Simulation summary

* rutile ruthenium oxide: revTPSS (remark: the same as without the splitting, since it is a metal in revTPSS) frequency of the highest optical mode at Γ with LO–TO splitting 704 cm⁻¹
* orthorhombic iodine [Cmce, #64], on the r2SCAN+rVV10 structure: PBEsol with ACBN0's U's calculated band-gap energy 1.65 eV; vs lab value: band gap = 1.3 eV
* Magnéli phase V5O9: revPBE+D3 m_spin(V) 1.22 Bohr magnetons
* GdScS3 [Pnma]: BEEF-vdW ΔHf -2.06 eV per atom
* AlBr3 [P21/c]: HSEsol (remark: it relaxed far from the starting structure) unit-cell parameter a 7.323 angstrom, b-axis length 10.192 angstrom, length of lattice vector c 8.617 angstrom, unit cell parameter beta 94.54 °
* rock-salt hafnium mononitride: DFT-HSE06 isotropic shear modulus 170 GPa, polycrystalline elastic modulus E 426 GPa, ν_iso 0.254, elastic stiffness coefficient c11 620 GPa, elastic stiffness coefficient c12 122 GPa, elastic stiffness coefficient c13 122 GPa; vs lab value: shear modulus = 202 GPa (cubic), Young's modulus = 420 GPa (ceramic, 298 K, stoichiometric, porosity unknown), Poisson's ratio = 0.25 (cubic), C11 = 679 GPa (295 K, neutron scattering), C12 = 119 GPa (rock salt)
* gadolinium orthoferrite [Pnma, #62]: PBE+D3 (remark: of the electrons alone, at long wavelengths) refractive index (RI) 3.48, optical anisotropy Δn 0.188
* barium tantalum selenide (Ba3Ta2Se9) [P2_1/c, #14]: DFT-PBEsol volume 27.6 Å^3/atom; vs lab value: volume = 28.37 Å³/atom (273 K, diffraction)
* B2 ScRu [Pm-3m]: revPBE+D3 volume 15.7 Å^3/atom; vs lab value: volume = 16.43 Å³/atom (diffraction)
* Cs2AgBiCl6 double perovskite [Fm-3m], on the r2SCAN+rVV10 structure: DD-r2SCANH with spin-orbit coupling calculated minimum direct energy gap 3.69 eV
* lithium fluoride: optB86b-vdW (remark: without LO-TO splitting) highest-frequency Γ mode without LO–TO splitting 306 cm⁻¹; vs lab value: highest zone-centre phonon = 305.2 cm⁻¹
* rubidium indium sulfide (RbInS2) [C2/c, #15], on the r2SCAN+rVV10 structure: DD-r2SCANH with spin-orbit coupling calculated band-gap energy 4.21 eV